Simulation summary

crystal  space group  experimental value  functional  result
calcium metatantalate  C2/m, #12  -  PBE  theoretical minimum direct band gap 4.23 eV
O1-cobalt dioxide  P3̄m1, #164  -  r2SCAN+rVV10  theoretical minimum direct band gap 0.24 eV
CsTlHfO3  Cmcm  -  HSE06  theoretical minimum direct band gap 4.12 eV; ρ_calc 6.92 g/cm^3; formation energy with respect to competing phases 12 meV atom⁻¹
beryllium carbonate  P3₁21, #152  -  HSE06  theoretical minimum direct band gap 8.25 eV; ρ_calc 2.62 g/cm^3; formation energy with respect to competing phases 49 meV atom⁻¹
Ba1 O6 Si1 Te1  P312, #149  -  HSEsol  theoretical minimum direct band gap 5.77 eV; ρ_calc 5.29 g/cm^3; formation energy with respect to competing phases -4 meV atom⁻¹
Mg6 S9 Y2  C2/m, #12  -  HSE06  theoretical minimum direct band gap 2.98 eV; ρ_calc 3.00 g/cm^3
K2B2S3O13  P1  -  HSE06  theoretical minimum direct band gap 7.88 eV
B3 Be1 O6 Rb1  P6̄, #174  -  r2SCAN+rVV10  theoretical minimum direct band gap 6.03 eV
Mn1 O4 V1  P1̄, #2  -  PBE  theoretical minimum direct band gap 0.53 eV
Al2 F6 Rb1  R3̄m, #166  -  HSE06  theoretical minimum direct band gap 4.91 eV
Ag1 F6 Li1  R3̄, #148  -  HSE06  theoretical minimum direct band gap 3.42 eV
TlSe-type InGaSe₂  -  -  HSE06  theoretical minimum direct band gap 0.30 eV
Cs3 Rb3 S4 Se2  P6̄2m, #189  -  HSE06  theoretical minimum direct band gap 2.42 eV
TlLaO3  R-3  -  r²SCAN  theoretical minimum direct band gap 2.47 eV
lithium metaborate  R3̄m, #166  LiBO2 (P21/c): optical gap 7.56 eV (vacuum-UV transmission cutoff); LiBO2 (phase not stated): density 2.18 g/cm³ (298 K, monoclinic)  HSE06  theoretical minimum direct band gap 6.32 eV; ρ_calc 1.97 g/cm^3; formation energy with respect to competing phases 276 meV atom⁻¹
Ba1 K1 Sb1  F4̄3m, #216  -  HSE06  theoretical minimum direct band gap 1.95 eV
F6 Fe1 Sn1  P1̄, #2  -  r2SCAN+U  theoretical minimum direct band gap 1.88 eV
calcium cyanamide  Cmc2₁, #36  -  HSE06  theoretical minimum direct band gap 3.37 eV
F1 Mn1 O1  I4̄2d, #122  -  r2SCAN+U  theoretical minimum direct band gap 0.82 eV
Cs1 Rb2 Rh1  Fm3̄m, #225  -  HSE06  theoretical minimum direct band gap 0.75 eV
F1 Hf1 N1  P4/nmm, #129  -  HSE06  theoretical minimum direct band gap 3.68 eV
Be1 F6 Hg1 Rb2  Fm3̄m, #225  -  HSE06  theoretical minimum direct band gap 4.65 eV
Gd2W3O12  C2/c  -  r2SCAN+U  theoretical minimum direct band gap 4.30 eV
Br4 Cs2 Mg1  Pnma, #62  -  r2SCAN+rVV10  theoretical minimum direct band gap 4.89 eV